Simulation summary

HSEsol gives rock-salt NaF [Fm-3m] (-1.5% biaxial strain parallel to (111)) a theoretical E_gap of 8.63 eV. As measured, unstrained NaF (Fm-3m) has a band gap of 11.5 eV. DFT-LDA predicts that Rb2HgGeSe4 [I-4] has a theoretical E_gap of 0.99 eV. PET-MAD-S 1.6 (machine-learned potential) predicts that Fr2AsCl5 [I4mm] (-0.75% biaxial strain parallel to (001)) has a volume per atom of 34.4 Å^3/atom. PET-OMat-S (machine-learned potential) predicts that Mg2Zn2Se3S [C2] has an E_mix (ref. MgZnSe2 and MgZnS2, both I-42d) of 4.281 meV atom⁻¹. DFT (PBEsol) gives Sr6Te2S3Se [C2] (remark: doubtful) an effective mass of electrons of 0.38 m_0. DFT-LDA gives In2SrCl2Br2 [C2/m] (remark: doubtful: it includes the strain energy of another functional's geometry) an E_form of -1.51 eV atom⁻¹. BEEF-vdW predicts that In4BiSb2Se [I-42m] has a volume per atom of 38.4 Å^3/atom. DFT (PBEsol) predicts that Zr2Se [P63/mmc] (+1.5% biaxial strain in the (11-20) plane) has an average DOS within approximately ±0.2 eV of the Fermi level of 0.558 states/eV per atom, a strain energy of 6.431 meV atom⁻¹ and an average of the two in-plane principal stresses (tension taken as positive) of 3.189 GPa. DFT (PBEsol) predicts that Ag2CuAl4 [P4/mmm] has a bulk modulus K of 102 GPa. PET-MAD-S 1.6 (machine-learned potential) predicts that Mg4ZnSe5 [R3m] has a lowest ω_opt(Γ) (< 0 if imaginary) of 33.54 cm⁻¹. DD-RSH-CAM predicts that SbF3 [Ama2] (under an applied pressure of 1 GPa) (remark: doubtful: the step to a band edge, which was taken from another method's bands, may not hold here) has a theoretical E_gap of 7.42 eV. Experimentally, SbF3 (Ama2) at ambient pressure has an optical gap of 4.3 eV (UV-vis-NIR absorption edge). r2SCAN meta-GGA gives CuInSb [P4/nmm] an E_form of 0.05 eV atom⁻¹. PET-MAD-S 1.6 (machine-learned potential) predicts that Au2ZnSnS3Te [Cm] has a modulus of rigidity (Hill average) of 14.31 GPa, a Young's modulus (Voigt–Reuss–Hill average) of 38.78 GPa, a Poisson's ratio (Voigt–Reuss–Hill average) of 0.355, an aggregate compressional wave velocity V_P of 3.072 km s⁻¹, a polycrystalline transverse sound velocity of 1.457 km s⁻¹ and a Debye temperature from elastic constants of 167.6 K. rVV10 predicts that TiVMoSnS8 [P2/m] has a volume per atom of 20.2 Å^3/atom. rev-vdW-DF2 predicts that Sr2SnS3 [C2/c] (remark: doubtful: it includes the strain energy of another functional's geometry) has an E_form of -1.72 eV atom⁻¹. PBE0 gives SrPtWO6 [P312] a theoretical min. direct gap of 4.246 eV.